DFT results

monoclinic Sc2OSe2 (C2/m, No. 12) | derived from r²SCAN and from diffusion Monte Carlo on cohesion (with LDA's fixed nodes) | cohesive energy per volume by diffusion Monte Carlo: 0.279 eV/Å³
monoclinic Lu2NiRhO6 (P21/c, No. 14) | r²SCAN+U | density: 9.25 g/cm³ | energy above competing phases: 29 meV/atom | states at Fermi level: 0.17 per eV per atom
β-CsCoO2 | derived from the RPA on the spins' coupling (on r²SCAN+U's orbitals) | absolute difference in energy between parallel spins and the best other order by the RPA: 175 meV per magnetic atom
trigonal FeNi8 (P-31m, No. 162) | r2SCAN | computed band gap: 0.0 eV
kolbeckite (ScPO4·2H2O), (12-1) facet | r²SCAN+rVV10 | surface energy: 0.6 J/m2
hexagonal CaNi2Zn3 (P6/mmm, No. 191) | r2SCAN | computed band gap: 0.0 eV
tetragonal BaMg2RhH8 (P42/mmc, No. 131), (112) facet | r2SCAN | surface energy: 0.4 J/m2
monoclinic BaMg2Si2O7 (C2/c, No. 15) | r2SCAN | shear modulus: 43 GPa | Young's modulus: 106 GPa
rock-salt MgS (Fm-3m) | r²SCAN+rVV10 | net magnetic moment: 0.0 μB/atom
Dy3Fe2Si3 (Cmcm) | r2SCAN (remark: 4f moments left out) | growth of the moments for 1% more volume: 1.12 %
monoclinic SrGa2O4 (strontium gallate) (C2, No. 5) | the RPA on formation and cohesion (on r²SCAN's orbitals) | formation energy by the RPA: -2.49 eV per atom | cohesive energy by the RPA: 4.89 eV per atom
rhombohedral SrNiH6 (R-3m, No. 166) | r2SCAN | formation energy: -0.3 eV/atom
MgIn2GeN4 (I-42m) | r2SCAN | net magnetic moment: 0.0 μB/atom
orthorhombic Si2Se (Imma, No. 74) | r²SCAN+rVV10 | formation energy: -0.1 eV/atom
rhombohedral GaAlAsP (R3m, No. 160) | r2SCAN | bulk modulus: 82 GPa
tetragonal W2B (ditungsten boride) (I4/m, No. 87) | r2SCAN | logarithmic mean energy of the phonons that couple in r2SCAN: 20.0 meV | London penetration depth without defects in r2SCAN: 46 nm | coherence length without defects in r2SCAN: 77 nm | spread of the superconducting gap over the Fermi surface in r2SCAN: 36 % | product of λ and the phonons' mean square energy in r2SCAN: 522 meV²
spinel CuAl5S8 | r2SCAN | volume: 18 Å³/atom
α-calcium nitride, (111) facet | r2SCAN | ionization energy: 2.4 eV
Pd5P (C2/m), (11-3) surface | r2SCAN | work function: 4.8 eV
monoclinic Mn3As2 (C2/m, No. 12) | r2SCAN | volume: 17 Å³/atom
orthorhombic YFe4Si2 (Pnnm, No. 58) | r²SCAN+DMFT at 600 K with a fixed double counting | magnetic ions' share of the states at the poorer edge of the gap by DMFT, taken as 0 if there is no gap or a wide band sets it: 0.00 % | mean lasting moment of the Fe atoms by DMFT: 1.03 μB
rhombohedral Mg4TeSe3 (R3m, No. 160) | r²SCAN+rVV10 | volume: 28 Å³/atom
orthorhombic Ti5Co (Cmcm, No. 63), (130) facet, spin-unpolarized | r2SCAN | work function: 3.9 eV
rhombohedral Ba3(AsO4)2 (barium arsenate) (R-3m, No. 166) | r2SCAN | volume: 16 Å³/atom; vs lab value: volume = 15.63 Å³/atom (diffraction)